Calculated properties

We ran DFT (PBE) on hexagonal BaAs$_2$ (P6/mmm) (remark: doubtful) and found that its ⟨v$_F$⟩ is 4.062 10⁵ m/s.
As measured, Cs2SrV4O12 (P4/mmm) has a volume of 18.41 Å³/atom (diffraction). We ran PBE+U on tetragonal Cs$_2$SrV$_4$O$_{12}$ (P4/mmm) and found that its volume per atom is 19 Å^3/atom.
When monoclinic In$_2$Ga$_2$AlAs$_5$ (Cm) (+1.5% axial strain along [001] at fixed cross-section) is calculated with r2SCAN meta-GGA, the mean NN distance is 2.499 angstrom, the shortest bond length from In to its first coordination sphere is 2.616 angstrom and the distance from In to its farthest first-shell neighbor is 2.654 angstrom.
We ran DFT (PBE) on Ti6AlN7 (C2/m) (on the lattice of Ga6AlN7) and found that its N(E) within ~0.4 eV of E$_F$ is 0.364 states/eV per atom.
When cubic pyrochlore yttrium digermanate is calculated with r2SCAN meta-GGA, the hole effective mass m$_h$* harmonically averaged over directions is 1.586 m0.
When tetragonal TmZrSb (I4/mmm) (+3.6% axial strain along [110] at fixed cross-section) is calculated with DFT (PBEsol), the mean NN distance is 3.056 angstrom, the shortest bond length from Tm to its first coordination sphere is 3.090 angstrom and the distance from Tm to its farthest first-shell neighbor is 3.199 angstrom.
We ran DFT (PBEsol) on monoclinic MnZnO$_2$ (Cm) and found that its volume per atom is 12 Å^3/atom.
When Pb3Ti2SnO9 (Pm) (+2.25% biaxial strain in the (001) plane) is calculated with LAK, the hole effective mass m$_h$* harmonically averaged over directions is 0.714 m0, the E(ε) − E(0) is 8.196 meV per atom and the mean in-plane normal stress in the tension-positive convention is 4.341 GPa.
When orthorhombic MnCo$_2$NiAl$_4$ (Cmmm) (Cmmm configuration, 43% heteroatomic pairs) is calculated with DFT (PBEsol), the crystallographic density D$_x$ is 6.084 g/cm^3, the mean NN distance is 2.460 angstrom, the lattice parameter a is 5.643 angstrom, the cell parameter along the b axis is 11.40 angstrom and the cell length c is 5.760 angstrom.
When orthorhombic LaYHf$_2$O$_7$ (Imma) is calculated with SevenNet-l3i5 (machine-learned potential) (remark: without LO-TO splitting), the highest Γ-point phonon frequency is 755 1/cm.
We ran MACE-MPA-0 (machine-learned potential) on orthorhombic NaCuGaS$_3$ (Imm2) and found that its ΔE$_f$ is -0.3 eV per atom.
When Rb3TaSe4 (I-42m) is calculated with PET-OMat-S (machine-learned potential) (remark: without LO-TO splitting), the highest Γ-point phonon frequency is 265 1/cm.